DFT results

| compound | symmetry | case | measured | functional | result |
|---|---|---|---|---|---|
| NiCu3 | P4/mmm | - | - | AM05 | ΔH_f 0.0 eV atom⁻¹ |
| HfCuAl2 | P4/mmm | - | - | r2SCAN meta-GGA | resistivity ρ at 300 K 12 μΩ·cm |
| Ga2S2Se | Cc | - | - | GGA-PBEsol | wavenumber of the lowest-lying optical phonon at the Brillouin zone centre (negative if imaginary) 59.83 cm-1 |
| Cd2Zn2S3Te | R3m | -3% biaxial strain in the (0001) plane | - | Stillinger-Weber (force field) | E(ε) − E(0) 24.15 meV/atom; mean biaxial stress (tension positive) -5.472 GPa |
| MoSnO4 | P213 | - | - | HSE06 hybrid DFT | ΔH_f -1.7 eV atom⁻¹ |
| Ag2CuSiS4 | I-4 | - | - | r2SCAN+SOC | volume 20 A^3/atom |
| Ga2B2P3Sb | R3m | - | - | r2SCAN meta-GGA | wavenumber of the lowest-lying optical phonon at the Brillouin zone centre (negative if imaginary) 72.30 cm-1; average lattice thermal conductivity at 300 K 32.28 W/m-K; in-plane (⊥ c) lattice thermal conductivity at 300 K 37.30 W/m-K; average κ_L at 300 K (isotopically pure) 33.79 W/m-K |
| ordered chalcopyrite ZnSnP2 | - | - | band gap = 1.6 eV (chalcopyrite) | HSE06 hybrid DFT | calculated direct gap E_g,dir 1.700 eV |